| Crystal | Space group | System | Functional | Remark | Volume [Å³ per atom] | observed |
|---|---|---|---|---|---|---|
| ScPt3Ge | P4mm | - | optB88-vdW | - | 19 | - |
| SrVF6 | Fm-3m | - | PET-OMat-S (machine-learned potential) | - | 20 | - |
| ordered Hf0.5Zr0.5WSi2 | Pmmm | - | PBEsol | - | 16 | - |
| Zr2PdSi2 | C2/m | - | SOGGA | - | 17 | - |
| SrAgGa3 | I4mm | - | PET-OMat-S (machine-learned potential) | - | 22 | - |
| silver(I) dicyanamide | Pnma | -3% (001) biaxial strain | SevenNet-l3i5 (machine-learned potential) | doubtful: it relaxed to a cell whose proportions differ from the given one's by over 8% | 18 | unstrained AgC2N3 (Pnma): volume 14.53 Å³/atom (diffraction) |
| lanthanum orthoarsenate | I4_1/amd | - | r2SCAN | - | 15 | - |
| ordered W0.8Mo0.2N | P-6m2 | - | PBEsol | - | 10 | - |
| Co3Pt4Cu5 | P3m1 | -1.5% uniaxial strain along [11-20] | PBEsol | - | 13 | - |
| RbZn2Cl5 | C2 | - | PBEsol | - | 28 | - |
| Rb2Sn2AsBi | P3m1 | - | HSE06 | - | 37 | - |
| Fe3Sn2 | R-3m | at a pressure of 1.5 GPa | SevenNet-l3i5 (machine-learned potential) | - | 16 | - |
| CuHg2GaSe3S | P1 | - | PBEsol | - | 24 | - |
| B19 TiAu martensite | - | uniaxial strain ε = -1.5% along [010] | PET-OMat-S (machine-learned potential) | - | 17 | unstrained TiAu (Pm-3m): volume 17.23 Å³/atom (diffraction) |
| Sc3SiS2 | Immm | +0.5% (001) biaxial strain | r2SCAN+D3(BJ) | - | 18 | - |
| CdGaSbS | R3m | -1.5% (11-20) biaxial strain | SevenNet-l3i5+D3(BJ) (machine-learned potential) | - | 26 | - |
| ordered Hf0.5Ti0.5Nb0.5Ta0.5C2 | P-1 | -0.8% (100) biaxial strain | HSE06 | - | 11 | - |
| MgAsP | C222 | - | PBEsol | - | 22 | - |
| Ca2Ti2SnO8 | C2/m | -1.5% uniaxial strain along [001] | HSE06 | - | 13 | - |
| AcLaTl2Te3Se | C2/m | 42% unlike-species pairs, Cm ordering | PET-OMat-S (machine-learned potential) | - | 39 | - |
| SnMgO2 | P21/m | - | r2SCAN | - | 16 | - |
| Ga4N3F3 | Cm | - | r2SCAN | - | 11 | - |
| V3Cr5 | P4/mmm | - | PBEsol | - | 12 | - |
| Fe2AlB2 MAB phase | - | uniaxial strain ε = +1.2% along [100] | CHGNet 0.3.0 (machine-learned potential) | - | 9 | unstrained Fe2AlB2 (Cmmm): volume 9.28 Å³/atom (diffraction) |
| AgNi6Au | P4/mmm | - | PET-OMat-S (machine-learned potential) | - | 12 | - |
| Sr4SbAsBr2 | I-4m2 | - | PET-OMat-S (machine-learned potential) | - | 36 | - |
| Ti3O | R32 | at a pressure of 8 GPa | r2SCAN | - | 13 | Ti3O (P-31c) at ambient pressure: volume 13.72 Å³/atom (diffraction) |
| Ta3MnIr4 | Cmmm | - | r2SCAN | - | 15 | - |
| CaPbSn2O6 | Pmm2 | - | r2SCAN | - | 14 | - |
| chalcopyrite silver selenogallate | - | - | LDA | - | 24 | volume 24.42 Å³/atom (diffraction) |
| ordered AgTaSe2.5S0.5 | Cm | uniaxial strain ε = +1% along [010] | PET-OMAD-S (machine-learned potential) | - | 20 | - |
| Bi2YS4Cl | C2/m | - | PBEsol | - | 24 | - |